Computed values

r2SCAN+D3(BJ) gives CaHgAsCl (R-3m) (remark: without LO-TO splitting) a maximum zone-center phonon frequency (no LO-TO splitting) of 241 1/cm.
DFT-PBEsol predicts that Ga2MgSiP4 (No. 121) (on the lattice of MgGa2SiAs4) (remark: without LO-TO splitting) has a maximum zone-center phonon frequency (no LO-TO splitting) of 401 1/cm.
MACE-MPA-0 (machine-learned potential) gives ordered Hg0.4Zn0.6Se0.8Te0.2 (No. 160) (remark: without LO-TO splitting) a maximum zone-center phonon frequency (no LO-TO splitting) of 208 1/cm.
optPBE-vdW predicts that zincblende HgS (-0.5% uniaxial strain along [001]) (remark: without LO-TO splitting) has a maximum zone-center phonon frequency (no LO-TO splitting) of 151 1/cm. Experiment gives HgS (F-43m) a highest zone-centre phonon of 177 cm⁻¹ (film, optical spectra).
DFT-PBEsol gives CaBa2B2Se4S2 (No. 2) (remark: without LO-TO splitting) a maximum zone-center phonon frequency (no LO-TO splitting) of 826 1/cm.
DFT-PBEsol gives NaZn2AlTe4 (I-42m) (remark: without LO-TO splitting) a maximum zone-center phonon frequency (no LO-TO splitting) of 311 1/cm.
DFT (r2SCAN) gives YLaK2O4 (No. 10) (+2.25% shear strain between [010] and [001]) (remark: without LO-TO splitting) a maximum zone-center phonon frequency (no LO-TO splitting) of 487 1/cm.
PET-OMAD-S (machine-learned potential) gives ordered In0.5Ga0.25Al0.25P0.75Sb0.25 (No. 8) (-2% biaxial strain in the (001) plane) (remark: without LO-TO splitting) a maximum zone-center phonon frequency (no LO-TO splitting) of 394 1/cm.
DFT-PBEsol predicts that orthorhombic perovskite GaLaO3 (remark: without LO-TO splitting) has a maximum zone-center phonon frequency (no LO-TO splitting) of 682 1/cm.
PET-OMAD-S+D3(BJ) (machine-learned potential) gives Al3In3Sb2As4 (No. 156) (at 1 GPa) (remark: without LO-TO splitting) a maximum zone-center phonon frequency (no LO-TO splitting) of 372 1/cm.
PET-OMat-S (machine-learned potential) predicts that PtRhHfSi (No. 119) (remark: without LO-TO splitting) has a maximum zone-center phonon frequency (no LO-TO splitting) of 262 1/cm.
PET-MAD-S 1.6 (machine-learned potential) predicts that PdSn (P63/mmc) (on the lattice of AuSn) (remark: without LO-TO splitting) has a maximum zone-center phonon frequency (no LO-TO splitting) of 180 1/cm.
DFT (r2SCAN) predicts that In6N2P3As (No. 156) (remark: without LO-TO splitting) has a maximum zone-center phonon frequency (no LO-TO splitting) of 520 1/cm.
DFT (r2SCAN) gives CSi3 (P-6m2) (+0.75% biaxial strain in the (0001) plane) (remark: without LO-TO splitting) a maximum zone-center phonon frequency (no LO-TO splitting) of 756 1/cm.
rVV10 predicts that WTi2S2Se4 (Cm) (remark: without LO-TO splitting) has a maximum zone-center phonon frequency (no LO-TO splitting) of 369 1/cm.
hybrid DFT (HSE06) predicts that Zr3Sn (No. 139) (remark: without LO-TO splitting) has a maximum zone-center phonon frequency (no LO-TO splitting) of 209 1/cm.
hybrid DFT (HSE06) gives Cd4HgSe5 (R3m) (at 2 GPa) (remark: without LO-TO splitting) a maximum zone-center phonon frequency (no LO-TO splitting) of 206 1/cm.
DFT (r2SCAN) predicts that ordered Hg0.75Zn0.25Te (No. 6) (-3.6% uniaxial strain along [100]) (remark: without LO-TO splitting) has a maximum zone-center phonon frequency (no LO-TO splitting) of 177 1/cm.
DFT-PBEsol gives chalcopyrite ZnSiSb2 (-0.5% biaxial strain in the (100) plane) (remark: without LO-TO splitting) a maximum zone-center phonon frequency (no LO-TO splitting) of 340 1/cm.
PET-OMat-S (machine-learned potential) gives CdAgCuSiS2Te2 (No. 5) (remark: without LO-TO splitting) a maximum zone-center phonon frequency (no LO-TO splitting) of 425 1/cm.
r2SCAN+D3(BJ) gives Al2Cd2Se3Te2 (No. 164) (on the lattice of Mg2Al2Se3Te2) (remark: without LO-TO splitting) a maximum zone-center phonon frequency (no LO-TO splitting) of 476 1/cm.
DFT (r2SCAN) gives Ca3NF3 (No. 221) (remark: without LO-TO splitting) a maximum zone-center phonon frequency (no LO-TO splitting) of 382 1/cm.
PET-OMAD-S (machine-learned potential) predicts that MoTaSi2P2 (No. 99) (remark: without LO-TO splitting) has a maximum zone-center phonon frequency (no LO-TO splitting) of 488 1/cm.
DFT-PBEsol gives CuV (No. 65) (remark: without LO-TO splitting) a maximum zone-center phonon frequency (no LO-TO splitting) of 298 1/cm.